At the HSE level, Y4SeO2 [R-3m] (+0.5% isotropic strain within the (11-20) plane) shows a DOS near EF (about ±0.2 eV) of 0.317 states/eV per atom, an energy difference ΔE with respect to the unstrained lattice of 0.562 meV atom⁻¹ and a mean in-plane stress (negative in compression) of 0.910 GPa.
According to RPA@r2SCAN, carbon dioxide [P4_2/mnm] has a ΔE relative to Pnma of -7.89 meV atom⁻¹.
At the AK13 level, ordered Ga0.2Al0.8P0.4As0.6 [R3m] ([11-20]–[0001] shear strain: +1.8%) (remark: doubtful) shows a conduction-band effective mass of 0.47 m0.
According to HSE, BaRhSbO6 [P-31c] has a calculated energy band gap of 1.6 eV.
At the vdW-DF level, LaScAl2O6 [Imm2] (+0.8% isotropic strain within the (001) plane) shows a directional harmonic mean hole mass ⟨1/mh*⟩⁻¹ of 1.181 m0.
According to DD-RSH-CAM, LaAlF6 [Fm-3m] (-1% [110] uniaxial strain) has a calculated direct gap Eg,dir of 14.08 eV.
At the r2SCAN+D3(BJ) level, C14H12Cl6Si2 [P-1] shows a calculated energy band gap of 4.4 eV.
According to r²SCAN, Pb2FeNbO6 [Fm-3m] (remark: not the ground state) has a calculated energy band gap of 1.1 eV. In experiments on PbFe0.5Nb0.5O3 (perovskite, Cm), the band gap is 2.55 eV (powder, UV-Vis spectroscopy).
At the rVV10 level, NbTaAl [P6_3/mmc] shows a DOS near EF (about ±0.2 eV) of 0.705 states/eV per atom.
According to HSE03, MnWN2 [P6_3/mmc] has a calculated energy band gap of 0.0 eV.
According to GGA-PBEsol, Ag15P4S16Cl3 [I-43d] (+1.5% isotropic strain within the (110) plane) (remark: doubtful: the cells may differ in a second way, such as a distortion that only some of them made, so their differences needn't come from the stated change) has a mean atomic volume of 21 Å^3/atom. Measurements on unstrained Ag15P4S16Cl3 (I-43d) find a volume of 21.49 Å³/atom (diffraction).
At the HSE level, nickel tantalate [Cmmm] (remark: not the ground state) shows a calculated energy band gap of 3.0 eV.